PBE+D3 gives Cr5 Ge3 [I4/mcm] a volume per atom of 12.4 Å^3/atom.
HSEsol gives YbAl2 (ytterbium dialuminide) [Fd-3m] a volume per atom of 20.6 Å^3/atom.
revPBE+D3 predicts that weissbergite (TlSbS2) [P-1] (remark: D3 may have made this false) has a volume per atom of 27.8 Å^3/atom. As measured, it has a volume of 26.66 Å³/atom (diffraction).
r2SCANh predicts that alpha-tungsten carbide has a volume per atom of 10.3 Å^3/atom. Measurements on it find a volume of 10.38 Å³/atom (300 K, diffraction).
HSEsol predicts that K3B6O10Br [R3m] has a volume per atom of 12.9 Å^3/atom. Measurements on it find a volume of 13.12 Å³/atom (296 K, diffraction).
HSE06 predicts that fluorite-type praseodymium dihydride has a volume per atom of 14.2 Å^3/atom. Measurements on it find a volume of 13.99 Å³/atom (diffraction).
rev-vdW-DF2 predicts that CsOH [Cmc21] has a volume per atom of 18.2 Å^3/atom.
GGA-PBE gives CdSb (cadmium antimonide) [Pbca] a volume per atom of 30.3 Å^3/atom. Experiment gives it a volume of 28.46 Å³/atom (diffraction).
r2SCAN+D3 predicts that Gd3Ga5O12 [Ia-3d] has a volume per atom of 11.7 Å^3/atom. Experiment gives it a volume of 11.87 Å³/atom (diffraction).
optB86b-vdW gives kagome Fe3Sn2 a volume per atom of 15.8 Å^3/atom.
OFR2 gives Heusler Ru2TiSn a volume per atom of 15.1 Å^3/atom.
LAK predicts that omeiite (OsAs2) has a volume per atom of 17.6 Å^3/atom. Measurements on it find a volume of 16.82 Å³/atom (diffraction).
r2SCANh gives cotunnite-type calcium hydride [Pnma] a volume per atom of 11.8 Å^3/atom. When CaH2 (Pnma) is measured, the volume is 12.23 Å³/atom (293 K, diffraction).
GGA-PBE gives NdN (neodymium nitride) [Fm-3m] a volume per atom of 17.2 Å^3/atom. Experimentally, it has a volume of 17.08 Å³/atom (diffraction).
vdW-DF-cx predicts that CsIO3 (cesium iodate) [R3m] has a volume per atom of 19.7 Å^3/atom. Experiment gives CsIO3 (R3m) a volume of 20.37 Å³/atom (296 K, diffraction).
SCAN predicts that orthorhombic copper zinc silicon sulfide has a volume per atom of 17.8 Å^3/atom. In experiments on it, the volume is 18.26 Å³/atom (296 K, diffraction).